Simulation summary

Within DFT (PBE), ZrNi2Te (#225) is found to have a formation energy of -0.18 eV atom⁻¹.

MgZrSb2O8 (#3) was studied in r2SCAN meta-GGA, where its formation energy equals -2.36 eV atom⁻¹.

Within r2SCAN meta-GGA, PrZr2F11 (#72) is found to have a formation energy of -4.17 eV atom⁻¹.

AgAlS2 (P3m1) was studied in r2SCAN meta-GGA, where its formation energy equals -0.84 eV atom⁻¹.

tantalum oxide trifluoride (TaOF3) (#71) (spin polarisation off) was studied in r²SCAN+rVV10, where its formation energy equals -3.34 eV atom⁻¹.

Within r²SCAN+rVV10, Ba3PdO (R-3) is found to have a formation energy of -1.24 eV atom⁻¹.

Nd2BeTiO6 (#12) was studied in r2SCAN meta-GGA, where its formation energy equals -3.37 eV atom⁻¹.

Measurements on Ni2HfAl (Fm-3m) find a formation enthalpy of -232.8 kJ/mol, or -0.6032 eV/atom (high-temperature direct synthesis calorimetry). Within r2SCAN meta-GGA, Heusler Ni2HfAl (Fm-3m) is found to have a formation energy of -0.64 eV atom⁻¹.

Within r²SCAN+rVV10, CsZnP (#194) is found to have a formation energy of -0.55 eV atom⁻¹.

When SnF4 (I4/mmm) is measured, the formation enthalpy is -1188 kJ/mol (298.15 K). tin tetrafluoride (SnF4) (#139) was studied in optB86b-vdW, where its formation energy equals -2.47 eV atom⁻¹.

Li2Ca2O3 (#166) was studied in r2SCAN meta-GGA, where its formation energy equals -2.68 eV atom⁻¹.

In experiments on Mg2Zn11 (Pm-3), the formation enthalpy is -116.5 kJ/mol (298 K, acid solution calorimetry). Mg2Zn11 (#200) was studied in DFT (PBEsol), where its formation energy equals -0.07 eV atom⁻¹.

Cu3NbTe2S2 (#35) was studied in r²SCAN+rVV10, where its formation energy equals -0.51 eV atom⁻¹.

Within r²SCAN+rVV10, cubic perovskite CsMgCl3 (Pm-3m) is found to have a formation energy of -2.34 eV atom⁻¹.

Within r2SCAN meta-GGA, AgCdSb2O7 (#115) is found to have a formation energy of -1.29 eV atom⁻¹.

Y2Ru2I (#187) was studied in r2SCAN meta-GGA, where its formation energy equals -0.64 eV atom⁻¹.